{"compound": "trigonal Cd3N2 (cadmium nitride)", "space_group": "P-3m1, no. 164", "method": "hybrid DFT (HSE06)", "computed band gap [eV]": 0.0}
{"compound": "tetragonal O4RuW", "space_group": "I41md, no. 109", "method": "SOGGA", "computed band gap [eV]": 0.0}
{"compound": "PbLa2SnO6", "space_group": "R3", "method": "PBEsol+D3", "computed band gap [eV]": 2.5}
{"compound": "rhombohedral Lu2O6TiZn", "space_group": "R-3, no. 148", "method": "r2SCAN+D3(BJ)-ATM", "computed band gap [eV]": 3.5}
{"compound": "tetragonal Cu2O2ScTe2Y", "space_group": "P4mm, no. 99", "method": "hybrid DFT (HSE06)", "computed band gap [eV]": 1.3}
{"compound": "orthorhombic bismuth metasilicate", "space_group": "Cmc21, no. 36", "system": "-3% axial strain in the [100] direction", "method": "hybrid DFT (HSE06)", "computed band gap [eV]": 3.8}
{"compound": "orthorhombic ordered InAs0.5Sb0.5", "space_group": "Pmm2, no. 25", "method": "TASK", "computed band gap [eV]": 0.0, "lab value": "InAs0.5Sb0.5 (alloy, zinc blende, F-43m): band gap 0.11 eV (film, 5 K, magneto-infrared transmission)"}
{"compound": "hexagonal MoTe2 (molybdenum ditelluride)", "space_group": "P-6m2, no. 187", "system": "+2% (0001) biaxial strain", "method": "hybrid DFT (HSE06)", "computed band gap [eV]": 1.3, "lab value": "unstrained MoTe2 (2H, P63/mmc): band gap 1.0 eV (indirect, bulk)"}
{"compound": "zircon-type yttrium orthovanadate", "system": "+1.5% strain along [001], no Poisson relaxation", "method": "mBJ", "computed band gap [eV]": 3.8, "lab value": "unstrained YVO4 (I41/amd): band gap 3.7 eV (host lattice of activated phosphor)"}
{"compound": "Cs3KAg4O4", "space_group": "P1", "method": "hybrid DFT (HSE06)", "computed band gap [eV]": 2.6}
{"compound": "monoclinic Br6Ge2Sr", "space_group": "C2/m, no. 12", "method": "hybrid DFT (HSE06)", "computed band gap [eV]": 3.3}
{"compound": "MnNi2Ga", "space_group": "Fm-3m", "method": "WC", "computed band gap [eV]": 0.0, "lab value": "MnNi2Ga (phase not stated): band gap 0 eV (metallic, no gap)"}
{"compound": "cubic GeO5Sr3", "space_group": "P-43m, no. 215", "system": "at 10 GPa", "method": "DFT (r2SCAN)", "computed band gap [eV]": 3.0}
{"compound": "monoclinic GaLa2SbTe6", "space_group": "Cm, no. 8", "method": "vdW-DF3-opt2", "remark": "doubtful: this method may have relaxed the cell to another structure than the given one", "computed band gap [eV]": 0.3}
{"compound": "tetragonal BeCdO2", "space_group": "I-42d, no. 122", "system": "+2% strain along [100], no Poisson relaxation", "method": "DFT (r2SCAN)", "computed band gap [eV]": 1.9}
{"compound": "monoclinic ordered Sc0.5Al0.5N", "space_group": "C2/m, no. 12", "method": "LAK", "computed band gap [eV]": 1.4}
{"compound": "hexagonal Ti5Zr", "space_group": "P-62m, no. 189", "method": "HSEsol+SOC", "computed band gap [eV]": 0.0}
{"compound": "tetragonal AlBTi2Zr", "space_group": "P4/mmm, no. 123", "method": "hybrid DFT (HSE06)", "computed band gap [eV]": 0.0}
{"compound": "TiNb2CN2", "space_group": "P-3m1", "method": "DFT (PBEsol)", "computed band gap [eV]": 0.0}
{"compound": "orthorhombic Ba2MgO3", "space_group": "Immm, no. 71", "method": "WC", "computed band gap [eV]": 1.8}
{"compound": "tetragonal CGa4O4", "space_group": "I-4, no. 82", "method": "DFT (r2SCAN)", "computed band gap [eV]": 2.6}
{"compound": "rhombohedral PbSnTe2", "space_group": "R3m, no. 160", "system": "-1.2% axial strain in the [1-100] direction", "method": "hybrid DFT (HSE06)", "computed band gap [eV]": 0.6}
{"compound": "orthorhombic BiSbO4 (bismuth antimonate)", "space_group": "Cmc21, no. 36", "method": "DD-r2SCANH", "computed band gap [eV]": 4.5}
{"compound": "tetragonal GaTiZr4", "space_group": "P4/mmm, no. 123", "method": "DFT (r2SCAN)", "computed band gap [eV]": 0.0}